| crystal | space group | case | method | remark | result | measured |
|---|---|---|---|---|---|---|
| YTaN₂O | Ima2 | - | HSE06 hybrid DFT | - | calculated electronic band gap 1.74 eV | YTaN2O (alloy, Pnma): band gap 2.1 eV (diffuse reflectance) |
| Cs₃RbTeSSe₄ | Cm | - | DFT (PBEsol) | - | volume per atom 35.9 Å^3/atom | - |
| CuZnGaSe₃ | Cm | (010) surface plane, 5.9 Å slab | HSE06 hybrid DFT | - | electron affinity 3.85 eV | - |
| Y₁₀Sn₃As₃ | P6̄2m | neutral As-site vacancy, 32-atom supercell, referenced to the pure elements | r2SCAN meta-GGA | - | formation enthalpy 4.64 eV | - |
| TaNbW2 | Fm-3m | - | DFT-LDA | - | density of states N(E) averaged over approximately EF ± 0.2 eV 0.659 states/eV per atom; average electron speed at the Fermi level 7.404 10⁵ m/s | - |
| cubic ZnO₂ | - | Ge-on-Zn substitution, 1 of 8 replaced | HSE06 hybrid DFT | - | energy of substitution 2.41 eV | - |
| Nb4Mo3Rh | Pmmm | - | r2SCAN+SOC | - | density of states N(E) averaged over approximately EF ± 0.4 eV 0.630 states/eV per atom | - |
| Sr₃Au₄Al₂ | C2/m | neutral Au interstitial, 27-atom supercell, referenced to the pure elements | r2SCAN meta-GGA | - | formation enthalpy 0.29 eV | - |
| Zr₃AlO | Cmcm | neutral Zr-site vacancy (15-fold site), supercell size: 30 atoms | r2SCAN meta-GGA | - | density of states N(E) averaged over approximately EF ± 0.4 eV 0.610 states/eV per atom | - |
| RuB2 | Pmmn | (100) surface, 8.6 Å film | r2SCAN+rVV10 | - | density of states N(E) averaged over approximately EF ± 0.2 eV 0.272 states/eV per atom | - |
| BaMnF₄ | Cmc2₁ | - | HISS | not the ground state | calculated maximum gap around the Fermi energy 5.348 eV; calculated energy gap between occupied and unoccupied states 5.348 eV; maximum local spin moment 4.444 Bohr magnetons | ordered moment 4.8 μB (for Mn, neutron diffraction) |
| Cu₂InAlS₄ | I4̄2m | - | DFT (PBEsol) | - | elastic stiffness constant C13 69.94 GPa; elastic stiffness constant C33 106.8 GPa; elastic stiffness constant C44 40.47 GPa; VRH Poisson's ratio 0.340; isotropic aggregate VP 5.403 km s⁻¹; transverse sound velocity vt of the polycrystalline aggregate 2.663 km s⁻¹ | - |
| Zr₃TiMoC₄ | Cm | - | MACE-MPA-0 (machine-learned potential) | - | transverse sound velocity vt of the polycrystalline aggregate 4.462 km s⁻¹; θD^el 623.3 K | - |
| SrTa₂O₆ | P4/mmm | neutral Ta-site vacancy, supercell size: 36 atoms | HLE16 | doubtful | calculated maximum gap around the Fermi energy 1.317 eV | undoped SrTa2O6 (orthorhombic, Pnma): band gap 4.4 eV |
| Zr4SeS | C2/m | - | HISS | - | calculated electronic band gap 0.00 eV | - |
| Cr₃C₂ | Cmcm | Mo-on-Cr substitution (site 2 of 2), 1 of 18 replaced | DFT (PBEsol) | - | density of states N(E) averaged over approximately EF ± 0.4 eV 0.752 states/eV per atom | - |
| Li₂InAlSe₄ | I4̄2m | - | r2SCAN-L | - | calculated maximum gap around the Fermi energy 1.848 eV; calculated energy gap between occupied and unoccupied states 1.848 eV | - |
| Sn₅Ge₆Si₅ | P3m1 | - | DFT (PBEsol) | - | density of states N(E) averaged over approximately EF ± 0.4 eV 0.139 states/eV per atom | - |
| TaW₃Mo₄ | Pmmm | vanadium-on-Mo substitution (next to 8 W), 1 of 16 replaced | r2SCAN+SOC | doubtful: it includes the strain energy of another functional's geometry | energy of substitution -0.25 eV | - |
| PtAgCu₂ | P4/mmm | (110) surface plane, 5.9 Å slab | HISS | - | work function φ 4.73 eV | - |
| Cd₇Se₅Te₂ | R3m | neutral Cd-on-Te antisite (site 2 of 2), 42-atom supercell, referenced to the pure elements | r2SCAN meta-GGA | - | formation enthalpy 2.85 eV | - |
| RuO₂ | C2/m | (001) surface plane, 10.8 Å slab | TM | doubtful: it includes the strain energy of another functional's geometry | E_surf 1.16 J/m2 | - |
| MnO₂ | Fd3̄m | Cr-on-Mn substitution, 1 of 8 replaced | r2SCAN+rVV10 | not the ground state | calculated maximum gap around the Fermi energy 0.402 eV; calculated energy gap between occupied and unoccupied states 0.402 eV | undoped MnO2 (P42/mnm): band gap 0.26 eV (powder) |
| HfCuZn | P31m | - | r2SCAN meta-GGA | - | density of states N(E) averaged over approximately EF ± 0.4 eV 0.559 states/eV per atom | - |